[LDA] MgPbO₃ (space group R3c) (remark: doubtful: it includes the strain energy of another functional's geometry): ΔE_f = -1.92 eV/atom
[rev-vdW-DF2] NbMo3Te8 (space group P-6m2): crystal density = 7.566 g/cm3, average nearest-neighbor distance = 2.750 Å, a = 3.567 Å, c-axis lattice parameter = 27.91 Å, Te-site bond length averaged over the 3 nearest neighbours = 2.750 Å
[LDA] titanium(II) chloride (TiCl₂) (space group P3̄m1): volume = 17.8 Å^3/atom
[HSE06] NbP (space group I41md), -2% uniaxial strain along [110] (remark: doubtful: the step to a band edge, which was taken from another method's bands, may not hold here): calculated band gap E_g = 0.00 eV [experimental value: unstrained NbP (I41md): band gap = 0 eV (a metal, no gap)]
[MACE-MPA-0 (machine-learned potential)] GaAlP₂ (space group R3m), (112̄0)-plane biaxial strain: +3%: volume = 21.6 Å^3/atom
[WC] Ge₂SSe, 2D sheet, in-plane ε_xx = ε_yy = +4.8%: calculated band gap E_g = 1.59 eV
[optB88-vdW] δ3-molybdenum mononitride, uniaxial strain ε = -3% along [11̄00] (remark: doubtful: the cells may differ in a second way, such as a distortion that only some of them made, so their differences needn't come from the stated change): density of states within about 0.4 eV of the Fermi energy = 0.419 states/eV per atom
[PBEsol] VBGe2 (space group R3m): volume = 13.7 Å^3/atom
[PBEsol] sphalerite zinc telluride (remark: doubtful): ε_s = 11.4 [experimental value: static permittivity = 10.1 (300 K)]
[LDA] Mg₂Zn₃O₅ (space group Imm2), (001)-plane biaxial strain: +1%: direction-averaged hole mass m_h (harmonic mean) = 1.272 m0
[MACE-MPA-0 (machine-learned potential)] VWO₅ (space group I4mm): volume = 17.5 Å^3/atom
[PBEsol] tantalum(IV) sulfide (TaS₂), 2D sheet: density of states within about 0.2 eV of the Fermi energy = 0.733 states/eV per atom, mean 2D Young's modulus = 107.7 N/m
[revPBE] Sn₇Si₅ (space group P3m1), (0001)-plane biaxial strain: -1%: density of states within about 0.4 eV of the Fermi energy = 0.127 states/eV per atom
[rev-vdW-DF2] lutetium mononitride (LuN) (space group Fm3̄m): volume = 13.2 Å^3/atom [experimental value: volume = 13.53 Å³/atom (diffraction)]
[PET-OMat-S (machine-learned potential)] AgZn (space group Fd-3m): ΔE_f = -0.01 eV/atom [experimental value: AgZn (Pm-3m): formation enthalpy = -13 kJ/mol, or -0.068 eV/atom]
[PBE+D3(BJ)] HfSSe (space group P21/m), +1.6% uniaxial strain along [001]: a = 5.954 Å, lattice parameter b = 3.650 Å, c-axis lattice parameter = 6.425 Å, crystal density = 6.888 g/cm3, average nearest-neighbor distance = 2.579 Å, minimum distance from Hf to its nearest neighbors = 2.531 Å